Simulation summary

Crystal & Space group & System & Functional & Result & experiment \\
\hline
Ni$_2$Fe$_3$F$_{12}$ & C2/m & - & r2SCAN+U & calculated min. direct gap 0.86 eV & - \\
cristobalite-like BPO$_4$ & - & - & PBE0 & calculated E$_{gap}$ 10.25 eV & - \\
Cd$_2$(OH)$_3$F & Imm2 & - & r2SCAN+D4 & mean atomic volume 10.7 Å³ per atom & - \\
Pb$_2$VTcO$_6$ & P4/mbm & - & r2SCAN+U & ρ$_{calc}$ 8.97 g/cm^3; energy above the lowest-energy combination of other phases 42 meV per atom & - \\
PbI$_2$ & Cm & - & DFT-PBE & magnetization M 0.00 μB/atom & - \\
KLi$_2$SrAs$_2$ & P$\bar{3}$m1 & NM calculation & DFT (r2SCAN) & compression modulus 26 GPa & - \\
MnIF$_7$ & C2/m & - & DFT (r2SCAN) & mean atomic volume 14.9 Å³ per atom & - \\
NaLa(CO$_3$)$_2$ & Pmc2$_1$ & - & PBE0 & calculated min. direct gap 6.53 eV; ρ$_{calc}$ 3.59 g/cm^3; energy above the lowest-energy combination of other phases 25 meV per atom & - \\
Li$_2$GeSi & P4/mmm & - & DFT (r2SCAN) & ρ$_{calc}$ 3.25 g/cm^3; energy above the lowest-energy combination of other phases 94 meV per atom; cohesive energy (E$_{coh}$) 3.11 eV per atom; DOS at the Fermi level 0.27 per eV per atom & - \\
PtTe & R$\bar{3}$m & - & rev-vdW-DF2 & mean atomic volume 23.2 Å³ per atom & volume = 22.65 Å³/atom (diffraction) \\
stannite-type CuMn$_2$InSe$_4$ & - & - & DFT (r2SCAN) & magnetization M 0.00 μB/atom & - \\
CuNi(SeO3)2 & P21/c & - & r2SCAN+U & calculated min. direct gap 0.95 eV & - \\